First-principles data

1. SrBePH [P3m1]: PET-OMAD-S (machine-learned potential) bulk modulus 65 GPa
2. CdNa₂GeS₄ [I4̄2m]: GGA-PBEsol density 3.595 g/cm³, mean distance to the nearest neighbour 2.465 Å, lattice constant a 7.173 Å, lattice constant c 6.450 Å, mean distance from S to its 2 nearest neighbours 2.402 Å
3. MgGeN2 [R3m], +2% biaxial strain in the (10-10) plane: r²SCAN calculated smallest direct gap 0.429 eV; vs experiment: MgGeN2 (Pna21): band gap = 4.28 eV (film, optical transmittance)
4. KScS₂ (potassium scandium sulfide) [R3̄m]: WC volume 22.4 Å³/atom; vs experiment: volume = 22.76 Å³/atom (292 K, diffraction)